First-principles data

Within rVV10, ZrSnPtS6 (space group P3m1) (remark: without LO-TO splitting) is found to have a highest-frequency Γ mode without LO–TO splitting of 339 cm-1.
rhombohedral WNbTa2S6 (space group #146) was studied in DFT (PBEsol) (remark: without LO-TO splitting), where its highest-frequency Γ mode without LO–TO splitting equals 451 cm-1.
Within r2SCAN meta-GGA, rhombohedral GaBP2 (space group #160) (biaxially strained by +3% in the (0001) plane) (remark: without LO-TO splitting) is found to have a highest-frequency Γ mode without LO–TO splitting of 727 cm-1.
hexagonal AgKTe (space group #187) was studied in DFT (PBEsol) (remark: without LO-TO splitting), where its highest-frequency Γ mode without LO–TO splitting equals 149 cm-1.
TiAlC2 (space group P4/mmm) (on the lattice of HfAlC2) was studied in DFT-LDA (remark: without LO-TO splitting), where its highest-frequency Γ mode without LO–TO splitting equals 522 cm-1.
Within PET-OMAD-S (machine-learned potential), AgZr6Sn (space group P-6m2) (remark: without LO-TO splitting) is found to have a highest-frequency Γ mode without LO–TO splitting of 201 cm-1.
Within DFT (PBEsol), tetragonal ZrSr2O3F2 (space group #129) (at the lattice parameters of Sr2TiO3F2) (remark: without LO-TO splitting) is found to have a highest-frequency Γ mode without LO–TO splitting of 791 cm-1.
monoclinic BiHg3ClI2 (space group #6) was studied in r2SCAN meta-GGA (remark: without LO-TO splitting), where its highest-frequency Γ mode without LO–TO splitting equals 192 cm-1.
monoclinic HgCu2SiSeTe3 (space group #8) (-3.6% strain applied along the [100] axis) was studied in PET-OMAD-S (machine-learned potential) (remark: without LO-TO splitting), where its highest-frequency Γ mode without LO–TO splitting equals 370 cm-1.
Within r2SCAN meta-GGA, orthorhombic AlGaB2P4 (space group #38) (remark: without LO-TO splitting) is found to have a highest-frequency Γ mode without LO–TO splitting of 677 cm-1.
Within DFT (PBEsol), hexagonal GaCuMn (space group #194) (remark: without LO-TO splitting) is found to have a highest-frequency Γ mode without LO–TO splitting of 271 cm-1.
Within HSE06+D3, C3IN (space group P21/m) (at 3 GPa) (remark: without LO-TO splitting) is found to have a highest-frequency Γ mode without LO–TO splitting of 2383 cm-1.
Within DFT (PBEsol), monoclinic Ca6S5Se (space group #12) (P = 2 GPa) (remark: without LO-TO splitting) is found to have a highest-frequency Γ mode without LO–TO splitting of 283 cm-1.
tetragonal GaMn3 was studied in DFT (PBEsol) (remark: without LO-TO splitting), where its highest-frequency Γ mode without LO–TO splitting equals 277 cm-1.
Within DFT (PBEsol), trigonal TiV3C2Ge2 (space group #156) (remark: without LO-TO splitting) is found to have a highest-frequency Γ mode without LO–TO splitting of 694 cm-1.
rhombohedral Al2In2PAs3 (space group #160) (strained +3.38% in shear between [1-100] and [11-20]) was studied in GFN1-xTB (tight binding) (remark: without LO-TO splitting), where its highest-frequency Γ mode without LO–TO splitting equals 364 cm-1.
Within MACE-MPA-0+D3(BJ) (machine-learned potential), InSeH (space group P1) (remark: doubtful; without LO-TO splitting) is found to have a highest-frequency Γ mode without LO–TO splitting of 4207 cm-1.
Experiment gives unstrained PtSb2 (Pa-3) a highest zone-centre phonon of 202 cm⁻¹ (single crystal, 295 K, far-infrared reflectivity). geversite (PtSb2) (under biaxial strain of -2.25% in the (001) plane, other dimensions fixed) was studied in SevenNet-0 (machine-learned potential) (remark: without LO-TO splitting), where its highest-frequency Γ mode without LO–TO splitting equals 170 cm-1.
orthorhombic HgMgSe2 (space group #31) was studied in DFT (PBEsol) (remark: without LO-TO splitting), where its highest-frequency Γ mode without LO–TO splitting equals 256 cm-1.
rhombohedral In2N (space group #166) (at the lattice parameters of Sc2N) was studied in HSE06+D3(BJ) (remark: without LO-TO splitting), where its highest-frequency Γ mode without LO–TO splitting equals 385 cm-1.
Within r2SCAN meta-GGA, triclinic Bi3Ga3Te4Se2 (space group #2) (remark: without LO-TO splitting) is found to have a highest-frequency Γ mode without LO–TO splitting of 123 cm-1.
orthorhombic RhIrSr2N2 (space group #47) was studied in HSE06 hybrid DFT (remark: without LO-TO splitting), where its highest-frequency Γ mode without LO–TO splitting equals 856 cm-1.
Within DFT (PBEsol), tetragonal Al4Ta2Zr (space group #139) (remark: without LO-TO splitting) is found to have a highest-frequency Γ mode without LO–TO splitting of 428 cm-1.
hexagonal YCuGe (space group #186) (at the lattice parameters of CuYSn) was studied in PET-OMAD-S (machine-learned potential) (remark: without LO-TO splitting), where its highest-frequency Γ mode without LO–TO splitting equals 182 cm-1.
Within r2SCAN meta-GGA, rhombohedral AgAuNiSr (space group #160) (remark: without LO-TO splitting) is found to have a highest-frequency Γ mode without LO–TO splitting of 203 cm-1.
tetragonal SiBr4 (space group #121) (P = 1 GPa) was studied in DFT-LDA (remark: without LO-TO splitting), where its highest-frequency Γ mode without LO–TO splitting equals 472 cm-1.
Within SevenNet-0 (machine-learned potential), rhombohedral Sn2AsTe (space group #166) (remark: without LO-TO splitting) is found to have a highest-frequency Γ mode without LO–TO splitting of 121 cm-1.
hexagonal Zr2N2Se (space group #194) (biaxially strained by -0.5% in the (0001) plane) was studied in DFT (PBEsol) (remark: without LO-TO splitting), where its highest-frequency Γ mode without LO–TO splitting equals 625 cm-1.
Within PET-OMat-S (machine-learned potential), trigonal AlIn3N3P (space group #156) (remark: without LO-TO splitting) is found to have a highest-frequency Γ mode without LO–TO splitting of 672 cm-1.
Within HSE06 hybrid DFT, trigonal GaMnInF6 (space group #149) (biaxially strained by +3% in the (0001) plane) (remark: without LO-TO splitting) is found to have a highest-frequency Γ mode without LO–TO splitting of 500 cm-1.
Within r2SCAN meta-GGA, orthorhombic Ca4NBiTe (space group #63) (remark: without LO-TO splitting) is found to have a highest-frequency Γ mode without LO–TO splitting of 447 cm-1.
Within PET-OMat-S (machine-learned potential), tetragonal WMoO5 (space group #107) (remark: without LO-TO splitting) is found to have a highest-frequency Γ mode without LO–TO splitting of 936 cm-1.